compound & symmetry & functional & result & expt. \\
\hline
Y4MnOS6 & P63mc & DFT (r2SCAN) & maximum integrated spin magnetization within an atomic sphere 4.21 Bohr magnetons; mean spin splitting ⟨ΔEs⟩ of the filled bands (topmost 1 eV) 0.011 eV; splitting between spin-up and spin-down bands averaged over the bottom 1 eV of empty states 0.010 eV; relative energy of the lowest-lying non-altermagnetic spin structure (lowest altermagnet taken as zero) -0.1 meV per magnetic atom & - \\
YZrS3 & Pnma & DFT (r2SCAN) & maximum integrated spin magnetization within an atomic sphere 0.33 Bohr magnetons; relative energy of the lowest-lying non-altermagnetic spin structure (lowest altermagnet taken as zero) -12 meV per magnetic atom & - \\
cubic cobalt manganese sulfide Co₂MnS₄ & Fd-3m & DFT (r2SCAN) & maximum integrated spin magnetization within an atomic sphere 3.90 Bohr magnetons & - \\
hexagonal Cr₂N₉H₂₄I₃ & P6₃/mmc & r2SCAN+rVV10 & maximum integrated spin magnetization within an atomic sphere 2.41 Bohr magnetons; relative energy of the lowest-lying non-altermagnetic spin structure (lowest altermagnet taken as zero) 0.0 meV per magnetic atom & - \\
monoclinic magnesium manganese tungsten oxide Mg₂MnWO₆ & P2₁/c & r2SCAN+U & maximum integrated spin magnetization within an atomic sphere 4.06 Bohr magnetons; relative energy of the lowest-lying non-altermagnetic spin structure (lowest altermagnet taken as zero) -2.6 meV per magnetic atom & - \\
monoclinic sodium neptunium oxide Na₂Np₂O₇ & P2₁/c & r2SCAN+U & maximum integrated spin magnetization within an atomic sphere 0.86 Bohr magnetons; relative energy of the lowest-lying non-altermagnetic spin structure (lowest altermagnet taken as zero) -3.2 meV per magnetic atom & - \\
tetragonal silver manganese indium sulfide AgMn₂InS₄ & I-42m & DFT (r2SCAN) & maximum integrated spin magnetization within an atomic sphere 4.15 Bohr magnetons; mean spin splitting ⟨ΔEs⟩ of the filled bands (topmost 1 eV) 0.028 eV; splitting between spin-up and spin-down bands averaged over the bottom 1 eV of empty states 0.004 eV; relative energy of the lowest-lying non-altermagnetic spin structure (lowest altermagnet taken as zero) 6.2 meV per magnetic atom & - \\
monoclinic indium uranium bromide InUBr₆ & C2/m & r2SCAN+rVV10 & maximum integrated spin magnetization within an atomic sphere 1.29 Bohr magnetons & - \\
triclinic strontium tungsten fluoride SrWF₆ & P-1 & r2SCAN+U & maximum integrated spin magnetization within an atomic sphere 0.92 Bohr magnetons & - \\
monoclinic zirconium cobalt germanide Zr₃CoGe₃ & C2/m & DFT (r2SCAN) & maximum integrated spin magnetization within an atomic sphere 0.66 Bohr magnetons & - \\
orthorhombic cesium gadolinium silver telluride CsGd₂Ag₃Te₅ & Cmcm & r2SCAN+rVV10 & maximum integrated spin magnetization within an atomic sphere 7.02 Bohr magnetons; relative energy of the lowest-lying non-altermagnetic spin structure (lowest altermagnet taken as zero) -1.5 meV per magnetic atom & - \\
triclinic thallium iron iodide Tl₃Fe₂I₈ & P1 & r2SCAN+U+rVV10 & maximum integrated spin magnetization within an atomic sphere 3.80 Bohr magnetons & - \\
monoclinic intermetallic Ti₄Co₂Al₅ & P2/m & DFT (r2SCAN) & maximum integrated spin magnetization within an atomic sphere 0.74 Bohr magnetons & - \\
monoclinic barium chromium hafnium oxide Ba₃CrHf₂O₉ & C2/m & r2SCAN+U & maximum integrated spin magnetization within an atomic sphere 1.72 Bohr magnetons & - \\
monoclinic CuAs₂F₈ & C2/m & r2SCAN+U+rVV10 & maximum integrated spin magnetization within an atomic sphere 0.76 Bohr magnetons & - \\
orthorhombic silver ruthenium oxide Ag₂RuO₄ & Pnma & DFT (r2SCAN) & maximum integrated spin magnetization within an atomic sphere 0.76 Bohr magnetons; relative energy of the lowest-lying non-altermagnetic spin structure (lowest altermagnet taken as zero) -17 meV per magnetic atom & - \\
tetragonal intermetallic TaFe₂Al₅ & I4/mmm & DFT (r2SCAN) & maximum integrated spin magnetization within an atomic sphere 2.12 Bohr magnetons & - \\
Sr2NbVO6 & C2/m & r2SCAN+U & maximum integrated spin magnetization within an atomic sphere 1.45 Bohr magnetons; relative energy of the lowest-lying non-altermagnetic spin structure (lowest altermagnet taken as zero) -30 meV per magnetic atom & - \\
CuFe2Cl6 & Cc & r2SCAN+U+rVV10 & maximum integrated spin magnetization within an atomic sphere 3.54 Bohr magnetons; mean spin splitting ⟨ΔEs⟩ of the filled bands (topmost 1 eV) 0.015 eV; splitting between spin-up and spin-down bands averaged over the bottom 1 eV of empty states 0.015 eV & - \\
hulsite (Fe₃O₅B) & - & r2SCAN+U & maximum integrated spin magnetization within an atomic sphere 4.01 Bohr magnetons & Fe3O5B (low-temperature charge-ordered ludwigite, doubled c, Pnma): ordered moment 3.3 μB (for Fe, 10 K, neutron powder diffraction) \\
CuCrSnSe4 & Imma & DFT (r2SCAN) & maximum integrated spin magnetization within an atomic sphere 2.92 Bohr magnetons; relative energy of the lowest-lying non-altermagnetic spin structure (lowest altermagnet taken as zero) -28 meV per magnetic atom & - \\
hexagonal intermetallic Zr₅TiAl₃ & P6₃/mcm & DFT (r2SCAN) & maximum integrated spin magnetization within an atomic sphere 1.18 Bohr magnetons; relative energy of the lowest-lying non-altermagnetic spin structure (lowest altermagnet taken as zero) -5.2 meV per magnetic atom & - \\
orthorhombic Co₂CaGeN & Cmcm & DFT (r2SCAN) & maximum integrated spin magnetization within an atomic sphere 1.03 Bohr magnetons & - \\
rhombohedral bismuth manganese titanium oxide Bi₂MnTiO₆ & R3 & r2SCAN+U & maximum integrated spin magnetization within an atomic sphere 4.13 Bohr magnetons & - \\